DFT results

defect chalcopyrite mercury thiogallate was studied in HSEsol, where its calculated band gap equals 2.66 eV. Measurements on it find a band gap of 2.84 eV (single crystal, photoelectric measurements).
Within PBE, Zn2P2S6 (zinc phosphorus trisulfide) [C2/m] is found to have an a of 6.012 Å, a unit-cell edge length b of 10.415 Å, a unit-cell parameter c of 7.762 Å and an angle β between lattice vectors a and c of 105.15 degrees. When it is measured, a = 5.958, b = 10.325, c = 6.765 Å (monoclinic layered, single crystal, single-crystal XRD, on the paper's own axes).
Within optB88-vdW, benitoite-type BaTiSi3O9 is found to have a bulk elastic modulus of 115 GPa. Experimentally, BaTiSi3O9 (P-6c2) has a bulk modulus of 117.9 GPa (benitoite, low-pressure hexagonal, single crystal, single-crystal X-ray diffraction compression).
Within vdW-DF2, chalcopyrite copper aluminum diselenide [I-42d] is found to have a heat of formation of -0.74 eV per atom.